Calculations on HfSeTe (space group I212121) with DFT-r2SCAN yield a formation energy from the elements of -0.92 eV atom⁻¹.

With DFT-r2SCAN, we obtain for Ba4AgAuO6 (space group Cmcm) (at 5 GPa) an electron band mass of 1.27 m_e.

With DFT (LDA), we obtain for SiSb (space group R3m) a mean atomic volume of 26.9 Å^3/atom.

Calculations on monoclinic Mn2Pt3Ni2 (space group #8) with DFT-r2SCAN yield a mean atomic volume of 13.9 Å^3/atom.

Experiment gives C3H12GaN (R3m) at ambient pressure a volume of 9.78 Å³/atom (150 K, diffraction). With HSE06+D3, we obtain for C3H12GaN (space group R3m) (at 8 GPa) a mean atomic volume of 6.8 Å^3/atom.

With DFT-r2SCAN, we obtain for monoclinic Ba3Sc2Bi4 (space group #12) a mean atomic volume of 39.7 Å^3/atom.

In the lab, GaNbO4 (C2) shows a volume of 12.59 Å³/atom (diffraction). Calculations on GaNbO4 (space group P1) (P1 order with 62% unlike pairs) with DFT-PBEsol (remark: doubtful: it relaxed to a cell whose proportions differ from the given one's by over 8%) yield a mean atomic volume of 12.5 Å^3/atom.

With DFT (LDA), we obtain for hexagonal TiPdGe (space group #189) (+2% strain along [1-100], no Poisson relaxation) a computed band gap of 0.00 eV.

With DFT-PBEsol, we obtain for monoclinic PNbO4 (space group #15) a static dielectric constant of 27.9.

With PET-OMat-S (machine-learned potential), we obtain for tetragonal FeSiAl (space group #107) a mean atomic volume of 12.3 Å^3/atom.

With r2SCAN+SOC, we obtain for Ag7Al (space group Fmmm) a formation energy from the elements of -0.02 eV atom⁻¹.

Calculations on hexagonal Pt3In2 (space group #194) (uniaxial strain ∥ [1-100]: -2%) with DFT-r2SCAN yield a strain energy per atom of 5.061 meV atom⁻¹ and a uniaxial stress (+ tensile, − compressive) of -4.415 GPa.

With rVV10, we obtain for trigonal In7GaSe5S3 (space group #156) (under 1.5 GPa pressure) (remark: doubtful: the gap is so narrow that the bands may be crossed or inverted) a computed minimum direct band gap of 0.130 eV.

Calculations on orthorhombic Nb5B6 (space group #65) ((001) biaxial strain, ε = +0.5%) with DFT-PBEsol yield a computed band gap of 0.00 eV.

Calculations on trigonal Cs3ClBr2 (space group #164) with MACE-MPA-0+D3(BJ) (machine-learned potential) yield a Voigt–Reuss–Hill shear modulus of 5.30 GPa, a Hill-averaged Young's modulus of 14.09 GPa, an elastic constant C11 of 20.83 GPa, an elastic constant C12 of 8.73 GPa, an elastic constant C13 of 11.82 GPa and an elastic constant C33 of 17.08 GPa.

With MACE-MPA-0 (machine-learned potential), we obtain for tetragonal TiAuTl2 (space group #123) a formation energy from the elements of 0.08 eV atom⁻¹.